DFT results

When TaWInC in P-6m2, #187 is calculated with DFT (PBEsol), the E_form is -0.16 eV atom⁻¹. We ran r2SCAN+D3(BJ) on InGa5Te3Se3 in Cm (+2% uniaxial strain along [010]) and found that its V/N is 28.8 A^3/atom. We ran DFT-LDA on MgAl in Cmcm, #63 and found that its V/N is 18.8 A^3/atom. We ran PET-MAD-S 1.6 (machine-learned potential) on Ag2PbTiS2Se2 in C2, #5 (remark: without LO-TO splitting) and found that its ω_max(Γ) is 390 cm^-1. When NbNiCo4 in F-43m, #216 is calculated with DFT (PBEsol), the frequency of the lowest Γ-point optical mode (negative values denote imaginary frequencies) is 79.15 cm^-1. When AcKSe2 in R-3m, #166 (biaxially strained by -2% in the (0001) plane) is calculated with DFT (PBEsol), the static dielectric constant κ is 11.6. When YInSe3 in R3c, #161 is calculated with DFT (PBEsol), the V/N is 26.9 A^3/atom. When CaLiYIn in F-43m is calculated with r2SCAN meta-GGA (remark: without LO-TO splitting), the ω_max(Γ) is 269 cm^-1. When ZnGa2GeN4 in I-42m, #121 is calculated with HSE06 hybrid DFT, the calculated electronic band gap is 3.03 eV. When ZnGa2GeN4 (alloy, P63mc) is measured, the band gap is 3.02 eV. When coesite (SiO2) is calculated with non-SCC DFTB (tight binding), the V/N is 11.0 A^3/atom. In the lab, SiO2 (C2/c) shows a volume of 11.39 Å³/atom (diffraction). We ran HSE06 hybrid DFT on Lu3N2 in P-3m1 and found that its calculated electronic band gap is 0.00 eV. We ran r2SCAN+rVV10 on PbHgSn2Se4 in Pmmm, #47 and found that its density of states N(E) averaged over approximately EF ± 0.2 eV is 0.134 states/eV per atom.